Calculated properties

Formula, Space group, System, Method, Remark, Result, expt.
CdHg3Zn2Se6, P1, -, DFT (r2SCAN), -, average bond length from Hg to its 4 closest atoms 2.670 Å, -
Ti3TaN, Pm-3m, -, SevenNet-0 (machine-learned potential), -, longitudinal wave velocity of the polycrystalline aggregate 4.893 km s⁻¹; vt (polycrystal) 2.363 km s⁻¹; Debye temperature from elastic constants 324.5 K, -
CaYIr2Rh2, Imm2, -, DFT (PBEsol), -, V/N 17.3 Å³/atom, -
MgHg3Te4, P-43m, -, hybrid DFT (HSE06), -, V/N 35.0 Å³/atom, -
MgLaCu2Zn2, P-3m1, -, DFT (r2SCAN), -, DOS near EF (about ±0.2 eV) 0.666 states/eV per atom, -
MgHf2Au3, P4/mmm, -, DFT (r2SCAN), -, DOS near EF (about ±0.2 eV) 0.724 states/eV per atom, -
SiC, Imm2, "biaxial ε∥ = +3%, (001) plane", DFT (LDA), -, V/N 11.7 Å³/atom, unstrained SiC (R3m): volume 10.33 Å³/atom (diffraction)
BaAgGe3, I4mm, -, DFT (r2SCAN), -, E_f -0.34 eV/atom, -
ScS, P6_3/mmc, -, DFT (r2SCAN), -, E_f -2.07 eV/atom, "ScS (NaCl type, Fm-3m): formation enthalpy -413 kJ/mol (298 K)"
Pb3Sn2S2Se3, R3m, "biaxial ε∥ = -1.5%, (11-20) plane", DFT (r2SCAN), doubtful: the gap is so narrow that the bands may be crossed or inverted, theoretical bandgap energy 0.03 eV, -
BaGeO3, R-3, "biaxially strained by +1% in the (11-20) plane, cell otherwise fixed", r2SCAN+D3(BJ), -, ⟨ε∞⟩ 3.845; directionally averaged long-wavelength refractive index 1.961, "unstrained BaGeO3 (hexagonal): refractive index 1.678 (at 589 nm, least principal value)"
Na2MnI5Br, I4mm, -, PET-OMat-S (machine-learned potential), -, E_f -0.82 eV/atom, -
SnGe3S2Se2, R3m, under 6 GPa, DFT (PBEsol), without LO-TO splitting, ω_max(Γ) 267 cm^-1, -
KBaSF, P4/nmm, -, DFT (PBEsol), -, V/N 24.7 Å³/atom, -
InB4P4Sb, I-4, -, PET-OMAD-S (machine-learned potential), -, C44 101.7 GPa; νH 0.230; empirical-model Hv 12.53 GPa; longitudinal wave velocity of the polycrystalline aggregate 7.224 km s⁻¹; vt (polycrystal) 4.277 km s⁻¹; Debye temperature from elastic constants 574.8 K, -
MgYCu4, F-43m, -, DFT (LDA), -, E_f -0.25 eV/atom, -
TiS, P6_3/mmc, -3.6% uniaxial strain parallel to [1-100], DFT (PBEsol), -, DOS near EF (about ±0.2 eV) 0.452 states/eV per atom; Fermi velocity averaged over the Fermi surface 2.904 10⁵ m/s; ΔE vs. the undeformed cell 10.32 meV atom⁻¹; uniaxial stress (tension positive) -7.175 GPa, -
Ga2Se3, I4_1md, -, SevenNet-l3i5 (machine-learned potential), -, V/N 29.3 Å³/atom, Ga2Se3 (Cc): volume 24.56 Å³/atom (diffraction)
In4PAs3, I-42m, -, DFT (r2SCAN), -, C13 47.14 GPa; C33 86.64 GPa; C44 40.53 GPa; νH 0.284; empirical-model Hv 4.584 GPa; longitudinal wave velocity of the polycrystalline aggregate 4.342 km s⁻¹, -
Zr3MoSi2, Fmm2, -, DFT (PBEsol), without LO-TO splitting, ω_max(Γ) 386 cm^-1, -
TiVC2, P6_3/mmc, -, DFT (PBEsol), without LO-TO splitting, ω_max(Γ) 677 cm^-1, -
bcc Ta, -, "biaxially strained by -1.5% in the (111) plane, cell otherwise fixed", DFT (r2SCAN), -, basal-plane ρλ 4.221 10⁻¹⁶ Ω m²; c-axis resistivity–mean free path product 4.179 10⁻¹⁶ Ω m²; ΔE vs. the undeformed cell 11.58 meV atom⁻¹; average in-plane stress (tensile positive) -7.149 GPa, -
Y2NiAg, Amm2, under +2.25% shear between [001] and [100], hybrid DFT (HSE06), -, lowest Γ-point phonon frequency excluding acoustic modes (imaginary reported as negative) 86.92 cm^-1, -
tetragonal PbTiO3, P4mm, +3% biaxial strain in the (110) plane, DFT (r2SCAN), -, length of lattice vector a 3.901 Å; volumetric mass density 7.377 g/cm³; mean NN distance 1.997 Å; shortest Pb–neighbor distance in the first coordination shell 2.490 Å; d_max from Pb to its first coordination shell 2.915 Å; ε⊥ (normal to the (110) plane) -1.344 %, "unstrained PbTiO3 (P4mm): density 7.9 g/cm³ (single crystal); unstrained PbTiO3 (tetragonal perovskite, P4mm): a = 3.902, c = 4.143 Å"
Sn6Si3Ge, R3m, +1% uniaxial strain parallel to [11-20], DFT (r2SCAN), -, ΔE vs. the undeformed cell 0.643 meV atom⁻¹; uniaxial stress (tension positive) 0.796 GPa, -
Y2Pt2Sn, Immm, -, SOGGA, -, theoretical bandgap energy 0.00 eV, -
Rb2SeI4, I4/mmm, -, hybrid DFT (HSE06), -, Debye temperature from elastic constants 95.16 K, -
Al3GaC2O2, Fmm2, -0.8% uniaxial strain parallel to [010], DFT (PBEsol), doubtful, low-frequency dielectric constant 12.6, -
CsRbH2S2, Pm, -, DFT (r2SCAN), -, theoretical bandgap energy 3.60 eV, -
hcp Rh, P6_3/mmc, under 8 GPa, DFT (r2SCAN), -, change in cell volume -2.637 %, -
In2Te5, C2/m, +2.25% uniaxial strain parallel to [010], HSE06+D3(BJ), -, V/N 32.0 Å³/atom, unstrained In2Te5 (C2/c): volume 35.19 Å³/atom (diffraction)
Gd2In2Se5S, Cm, -, rVV10, -, lowest Γ-point phonon frequency excluding acoustic modes (imaginary reported as negative) 28.27 cm^-1, -